DFT results

Compound; Symmetry; System; expt.; Method; Result
ordered AuAlSe₁.₅Te₀.₅; C2; at 6 GPa; -; r²SCAN; ε(0) 13
Y₂SiC₂N₆; C2/m; -; -; r²SCAN; "mean interatomic distance between carbon and its 2 nearest neighbouring atoms 1.230 Å; mean interatomic distance between silicon and its 2 nearest neighbouring atoms 1.572 Å"
InAl4P5; Imm2; -; -; GW (G₀W₀@r2SCAN); calculated E_g^dir 2.208 eV
HfZr₂GeO₈; P4̄2m; -; -; RS-DDH; calculated band gap 6.0 eV
ordered In₀.₅Al₀.₅N; P3m1; +1.6% uniaxial strain parallel to [11̄00]; -; PET-MAD-S 1.6 (machine-learned potential); "Tr(κ_L)/3 at 300 K 87.75 W/(m K); lattice thermal conductivity perpendicular to the c axis at 300 K 94.77 W/(m K); phonon thermal conductivity along the c-axis at 300 K 73.71 W/(m K); directionally averaged lattice thermal conductivity at 300 K without isotope scattering 88.79 W/(m K)"
WHfS₃Se; P3m1; -; -; rVV10; mean atomic volume 21 Å^3/atom
Ba₂CaWO₆ (barium calcium tungstate); C2/m; +1% uniaxial strain parallel to [001]; unstrained Ba2CaWO6 (I4/m): volume 14.76 Å³/atom (diffraction); r²SCAN; mean atomic volume 15 Å^3/atom
zirconium vanadium oxide ZrV₅O₃; P31m; lattice fixed to that of ZrAg₅O₃; -; GGA-PBEsol; calculated band gap 0.0 eV
titanium niobium tungsten nitride TiNbW₂N₄; Pmm2; -; -; r²SCAN; "electron-phonon interaction constant lambda 0.666; electron mean free path at 300 K 3.488 nm"
VPd2Zn; P4/mmm; on the lattice of VNi2Zn; -; r²SCAN; "mean NN distance 2.516 Å; ⟨d_NN⟩ (Pd site, 12-fold coordination) 2.540 Å"
MgCdHg4Te6; P3m1; +1.5% biaxial strain in the (0001) plane; -; r²SCAN; lowest q = 0 optical phonon frequency ν_opt (minus sign if imaginary) 15.09 cm⁻¹
scandium hafnium nitride ScHf₂N₂; Immm; lattice fixed to that of ScTi₂N₂; -; r²SCAN; room-temperature resistivity 36 μΩ-cm